{"compound": "TaNb2W4Al", "space_group": "P4/mmm", "method": "DFT-PBE", "remark": "without LO-TO splitting", "highest zone-center phonon [cm⁻¹]": 283}
{"compound": "orthorhombic Zr3HfO8", "space_group": "C222, No. 21", "method": "DFT-PBEsol", "static dielectric constant": 14.8}
{"compound": "CuAu-type copper indium disulfide", "system": "+2% uniaxial strain along [100], other dimensions held", "method": "DFT-PBE", "energy relative to the unstrained cell [meV/atom]": 2.566, "uniaxial stress, positive in tension [GPa]": 2.074}
{"compound": "HfZrO4", "space_group": "Pc", "method": "PET-OMAD-S (machine-learned potential)", "volume [Å³ per atom]": 11.1}
{"compound": "monoclinic Sn3Si5", "space_group": "Pm, No. 6", "method": "SevenNet-l3i5 (machine-learned potential)", "formation energy [eV per atom]": 0.16}
{"compound": "monoclinic tungsten sulfide selenide (WSeS)", "space_group": "Cm, No. 8", "system": "+1% biaxial strain in the (001) plane", "method": "PET-OMAD-S+D3(BJ) (machine-learned potential)", "energy relative to the unstrained cell [meV/atom]": 3.062, "mean in-plane stress, positive in tension [GPa]": 2.768}
{"compound": "trigonal Zn3S2Se", "space_group": "P3m1, No. 156", "method": "DFT (LDA)", "hole mass (harmonic mean over directions) [m_e]": 0.289}
{"compound": "rhombohedral carbon (C)", "space_group": "R-3m, No. 166", "method": "vdW-DF2", "volume [Å³ per atom]": 9.2, "experiment": "C (Fd-3m): volume = 5.67 Å³/atom (293 K, diffraction)"}